Fe2P-type dimanganese phosphide (P-62m) by r2SCAN meta-GGA => total magnetic moment per atom 1.37 Bohr magnetons per atom
potassium trichlorostannate (KSnCl3) (Cmc21) by DD-RSH-CAM with spin-orbit coupling => computed DD-RSH-CAM minimum direct gap minus fundamental gap 0.16 eV
Sr4CuGaSi2 (Amm2) by r2SCAN+rVV10 => computed band gap Eg 0.00 eV
H in Mo with 10000 ppm Ti at 150 °C by VASP (PBEsol) => migration barrier 0.112 eV, binding energy Eb of the trap site 0.204 eV, log₁₀ of the effective diffusivity D_eff in m²/s -9.573
Pb3BiF9 (Pm-3m) by r2SCAN meta-GGA => computed band gap Eg 4.79 eV
HfPtGe (Pnma), H interstitial defect by r2SCAN meta-GGA => H binding energy (one added atom) -0.61 eV, change in cell volume induced by one extra hydrogen atom 2.8 Å^3, difference in total cell magnetic moment (with minus without one interstitial H atom) 0.00 μ_B
As in GaN by HSE06 configuration-coordinate curves (equal parabolas), with PBE+U band edges corrected to HSE06 => hole capture barrier height 0.0685 eV
PbMg(BO3)2 (R-3) by HSE06+D3 => computed min. direct gap 4.21 eV, mass per unit volume 5.87 g/cm³, energy above the convex hull of competing phases -5 meV atom⁻¹
Sr3Sb2O3 (P63mc) by HSE06 hybrid DFT => computed min. direct gap 2.34 eV
potassium trichlorocuprate(I) (K2CuCl3) (Cmcm) by rev-vdW-DF2 => formation energy per atom -1.59 eV atom⁻¹
YBiO4 (C2/c) by r2SCAN+rVV10 => computed min. direct gap 1.34 eV
InTiAsO6 (P312), compare: mixture by DFT-LDA => V0 (LDA) 10.54 A^3/atom, E_f (LDA) -2.254 eV atom⁻¹
ordered Na0.2Li0.8H (R-3m) by r2SCAN meta-GGA => mass per unit volume 1.01 g/cm³, energy above the convex hull of competing phases 31 meV atom⁻¹, cohesive energy 2.31 eV atom⁻¹
Al with 0.11% Ca, 200 nm grains and Σ5(310) boundaries by PBE saddle and defect formation energies => activation energy for host-metal diffusion in the solute-covered grain boundary 0.984 eV
SnO, doped with 10^17.65 cm⁻³ Li, grown at 475 °C with anion share 1 by VASP (PBEsol with hybrid band edges) => common logarithm of the number of holes per cubic centimeter 17.63, acceptor level EA 0.0606 eV, chemical-potential supersaturation -0.215 eV
HfO2: monoclinic HfO2 with 2 N added and 1 O removed, in charge state −2, structure f51c13 by r2SCAN meta-GGA => E − E_start -2.57 eV
KZrSe2F (P21/m) by r2SCAN+rVV10 => formation energy per atom -2.25 eV atom⁻¹
Ba2ZnAs2 (Ibam) by r2SCAN+rVV10 => average volume per atom 30.2 A^3/atom; vs measured: volume 30.14 Å³/atom (200 K, diffraction)
Pd4PtSnP (Pmma) by r2SCAN meta-GGA => average volume per atom 15.7 A^3/atom
4H-SiC grown at T = 2200 °C with anion share 1 and doped with Al to 10^18.3 cm^-3 by our DFT code (r2SCAN) => common logarithm of the number of holes per cubic centimeter 17.67, acceptor level EA 0.160 eV, log10(compensating charge concentration [cm^-3]) 13.76, chemical-potential supersaturation -1.84 eV
SrBeS2 (I-42d) by r2SCAN meta-GGA => formation energy per atom -1.68 eV atom⁻¹
SrTiTeO6 (11-22) (P312), against: Si by r2SCAN+rVV10 => ionization energy calculated with the slab's functional 7.24 eV, electron affinity calculated with the slab's functional 4.14 eV
beryllium hydroxide (Be(OH)2) (C2) by r2SCAN+rVV10 => total magnetic moment per atom 0.00 Bohr magnetons per atom
Be-ZIF (2-F, 4-F, 5-F) by our DFT code (rVV10) => ε_static 2.09, volumetric mass density 1.37 g/cm³, largest included sphere diameter 8.01 angstrom
Co4SiP (Pmn21) by r2SCAN meta-GGA => computed band gap Eg 0.00 eV
GaIn3AsSb3 on +0%-strained InAs (cation first) by DFT (PBEsol) => barrier layer strain (absolute value) 3.50 %
V2Mo5S13 (R3) by r2SCAN meta-GGA => total magnetic moment per atom 0.00 Bohr magnetons per atom
TbAl2 (Fd-3m), interstitial H by r2SCAN meta-GGA (remark: 4f moments left out) => H binding energy (one added atom) -0.10 eV, change in cell volume induced by one extra hydrogen atom 2.6 Å^3, difference in total cell magnetic moment (with minus without one interstitial H atom) 0.00 μ_B
claudetite II (As2O3) (P21/c) by DD-r2SCANH with spin-orbit coupling => computed band gap Eg 6.34 eV; vs measured: band gap 4.0 eV (monoclinic)
cristobalite-type boron phosphate by r2SCAN meta-GGA => average volume per atom 10.5 A^3/atom; vs measured: volume 10.38 Å³/atom (diffraction)
Zn2SiSe4 (I-4) by r2SCAN+rVV10 => mass per unit volume 4.93 g/cm³, energy above the convex hull of competing phases 13 meV atom⁻¹, cohesive energy 3.39 eV atom⁻¹
Cu3TaTe2Se2 (Cmm2) by HSE06 hybrid DFT => computed min. direct gap 2.41 eV